{"compound": "MnFe8Pt2Pd", "space_group": "No. 38", "system": "applied [001]–[010] shear of +2.25%", "method": "DFT-HSE06", "remark": "not the ground state", "magnetization M [μB per atom]": 2.5}
{"compound": "Ba2SrFeO6", "space_group": "Fm-3m", "method": "PBEsol+SOC", "magnetization M [μB per atom]": 0.4}
{"compound": "CoCu4", "space_group": "P42/m", "system": "on the lattice of PdCu4", "method": "DFT-r2SCAN", "magnetization M [μB per atom]": 0.4}
{"compound": "MnFe6", "space_group": "No. 12", "system": "+3% [010] uniaxial strain, lateral dimensions fixed", "method": "DFT-HSE06", "remark": "not the ground state; doubtful: it relaxed to a cell whose proportions differ from the given one's by over 8%", "magnetization M [μB per atom]": 3.2}
{"compound": "Mn2Fe2Pd3", "space_group": "No. 44", "system": "applied [100]–[010] shear of +2.25%", "method": "DFT-PBEsol", "remark": "doubtful", "magnetization M [μB per atom]": 0.1}
{"compound": "Sr2MnO3", "space_group": "No. 15", "system": "under biaxial strain of -2% in the (001) plane", "method": "DFT-PBEsol", "remark": "not the ground state", "magnetization M [μB per atom]": 0.8}
{"compound": "MnNiV2O7", "space_group": "C2", "method": "DFT-HSE06", "remark": "not the ground state; doubtful: it relaxed to a cell whose proportions differ from the given one's by over 8%", "magnetization M [μB per atom]": 0.6}
{"compound": "VMo2O8", "space_group": "No. 12", "system": "constrained to the TaMo2O8 lattice", "method": "DFT-PBEsol", "magnetization M [μB per atom]": 0.1}
{"compound": "TiWMoCo", "space_group": "No. 44", "system": "constrained to the TiNbMoCo lattice", "method": "r²SCAN+rVV10", "magnetization M [μB per atom]": 0.4}
{"compound": "V2Fe2Co3", "space_group": "R3m", "method": "DFT-r2SCAN", "magnetization M [μB per atom]": 1.4}
{"compound": "HfCoPdIn", "space_group": "No. 216", "method": "DFT (LDA)", "remark": "doubtful", "magnetization M [μB per atom]": 0.1}
{"compound": "Co2Pd2GeSi", "space_group": "No. 99", "method": "TM", "magnetization M [μB per atom]": 0.3}
{"compound": "V2AgO6", "space_group": "No. 2", "system": "8 GPa", "method": "DFT-HSE06", "remark": "doubtful: the run may have ended in a false, metastable or unconverged electronic or spin state", "magnetization M [μB per atom]": 0.0}
{"compound": "TiNb2Mn3", "space_group": "No. 123", "system": "uniaxially strained by +1.2% along [001]", "method": "DFT-PBEsol", "magnetization M [μB per atom]": 0.0}
{"compound": "BaLaMn2S5", "space_group": "P4/mmm", "system": "+1.5% biaxial strain in the (001) plane", "method": "DFT (LDA)", "magnetization M [μB per atom]": 0.7}
{"compound": "FeCoSi", "space_group": "No. 194", "method": "PBEsol+SOC", "magnetization M [μB per atom]": 0.7}
{"compound": "Na2MnS2", "space_group": "No. 72", "method": "DFT-PBEsol", "remark": "not the ground state", "magnetization M [μB per atom]": 1.0}
{"compound": "VSe2", "space_group": "No. 160", "system": "0.5 GPa", "method": "vdW-DF-cx", "magnetization M [μB per atom]": 0.3}
{"compound": "Ba2CoPO6", "space_group": "No. 225", "system": "constrained to the Sr2CoPO6 lattice", "method": "MS-B86bl", "magnetization M [μB per atom]": 0.4}
{"compound": "NiTa2O6", "space_group": "No. 65", "method": "mBJ", "remark": "not the ground state", "magnetization M [μB per atom]": 0.2}
{"compound": "CeAuOS", "space_group": "No. 67", "system": "applied [010]–[001] shear of +5.4%", "method": "PBEsol+SOC", "magnetization M [μB per atom]": 0.2}
{"compound": "LaCu2O4", "space_group": "I41/a", "method": "GAM", "magnetization M [μB per atom]": 0.1}
{"compound": "CrV3C2N2", "space_group": "No. 187", "method": "DFT-HSE06", "remark": "doubtful: the run may have ended in a false, metastable or unconverged electronic or spin state", "magnetization M [μB per atom]": 0.2}
{"compound": "Fe3Ge", "space_group": "Fm-3m", "system": "+1% biaxial strain in the (110) plane", "lab value": "unstrained Fe3Ge (Fm-3m): saturation moment per atom 1.323 μB (saturation magnetisation)", "method": "DFT-r2SCAN", "magnetization M [μB per atom]": 1.7}
{"compound": "Fe5Co2Ni", "space_group": "I4/mmm", "system": "+2% biaxial strain in the (001) plane", "method": "DFT-r2SCAN", "magnetization M [μB per atom]": 2.4}
{"compound": "hexagonal Gd2O3", "space_group": "No. 164", "system": "under biaxial strain of +1.5% in the (10-10) plane", "method": "DD-r²SCANH", "magnetization M [μB per atom]": 2.8}
{"compound": "La2VAlO6", "space_group": "P4/mmm", "method": "WC", "magnetization M [μB per atom]": 0.2}
{"compound": "HfZrVS6", "space_group": "No. 156", "method": "r²SCAN+rVV10", "magnetization M [μB per atom]": 0.1}
{"compound": "MnFe3PtNi3", "space_group": "No. 44", "method": "DFT-r2SCAN", "magnetization M [μB per atom]": 1.8}
{"compound": "Ni2AuSn", "space_group": "No. 216", "system": "constrained to the Ni2CuSn lattice", "method": "LDA (VWN)", "magnetization M [μB per atom]": 0.0}
{"compound": "Fe2Pt", "space_group": "No. 164", "method": "optB86b-vdW", "magnetization M [μB per atom]": 2.0}
{"compound": "tetragonal rutile VO2", "method": "WC", "magnetization M [μB per atom]": 0.3}